{"formula": "cubic PdSn2", "sg": "Fm-3m, #225", "xc": "r2SCAN+SOC", "ΔE_f [eV per atom]": -0.34, "experiment": "PdSn2 (I41/acd): formation enthalpy = -150 kJ/mol (at 300 K, by direct drop calorimetry)"}
{"formula": "CN", "sg": "Pnnm", "case": "-1% uniaxial strain along [010]", "xc": "MACE-MPA-0+D3(BJ) (machine-learned potential)", "volume per atom [Å^3/atom]": 6.1}
{"formula": "Cd5HgSe3Te3", "sg": "P3m1", "xc": "DFT (r2SCAN)", "ΔE_f [eV per atom]": -0.57}
{"formula": "rhombohedral HgHfF6", "sg": "R-3, #148", "xc": "DFT (PBEsol)", "remark": "without LO-TO splitting", "top zone-centre optical mode [cm^-1]": 627}
{"formula": "BeCd4Se2Te3", "sg": "Cm", "xc": "DFT (PBEsol)", "remark": "without LO-TO splitting", "top zone-centre optical mode [cm^-1]": 476}
{"formula": "K3Rh3Te5Se", "sg": "Cm", "xc": "PET-OMat-S (machine-learned potential)", "Hill shear modulus [GPa]": 20.46, "Hill Young's modulus E_H [GPa]": 52.52, "maximum zone-centre vibrational frequency of the computational cell [cm^-1]": 198.4, "formation energy referenced to the R-3m phases of KRhSe2 and KRhTe2 [meV per atom]": 10.91, "ν_H": 0.284, "polycrystalline longitudinal sound velocity [km s⁻¹]": 3.458}
{"formula": "wurtzite CdO", "sg": "P63mc", "xc": "HSE12s", "calculated minimum direct band gap [eV]": 1.407, "experiment": "CdO (Fm-3m): smallest direct gap = 2.35 eV (295 K)"}
{"formula": "HfFe4Pd", "sg": "F-43m", "xc": "DFT (r2SCAN)", "magnetic moment per atom [μ_B/atom]": 1.59}
{"formula": "orthorhombic Sr2PtZn", "sg": "Amm2, #38", "xc": "DFT-LDA", "volume per atom [Å^3/atom]": 26.5}
{"formula": "tetragonal Ag2SeI4", "sg": "I4/m, #87", "xc": "GFN1-xTB (tight binding)", "remark": "without LO-TO splitting", "top zone-centre optical mode [cm^-1]": 178}
{"formula": "rhombohedral GeSiC2", "sg": "R3m, #160", "case": "at 20 GPa", "xc": "DFT (PBEsol)", "calculated energy band gap [eV]": 0.00}
{"formula": "rhombohedral CaCdC2N4", "sg": "R-3m, #166", "case": "1 + 1 superlattice", "xc": "DFT (r2SCAN)", "crystal density [g/cc]": 3.469, "⟨d_NN⟩ [Å]": 1.527, "lattice parameter along the a axis [Å]": 3.623, "cell parameter along the c axis [Å]": 29.38, "mean Cd–neighbor distance (6 nearest neighbors) [Å]": 2.401, "mean Ca–neighbor distance (6 nearest neighbors) [Å]": 2.441}
{"formula": "cubic Ni2SnGe3", "sg": "Pn-3m, #224", "xc": "DFT (r2SCAN)", "maximum zone-centre vibrational frequency of the computational cell [cm^-1]": 256.1, "formation energy referenced to the Fm-3m phases of NiSn2 and NiGe2 [meV per atom]": 43.72}
{"formula": "Y2ScCu3", "sg": "P4/mmm", "xc": "hybrid DFT (HSE06)", "volume per atom [Å^3/atom]": 20.0}
{"formula": "HfSi5C6", "sg": "R3", "xc": "DD-r2SCANH", "calculated energy band gap [eV]": 2.41}
{"formula": "triclinic Hf2NbV5S12", "sg": "P1, #1", "xc": "DFT (PBEsol)", "ΔE_f [eV per atom]": -1.04}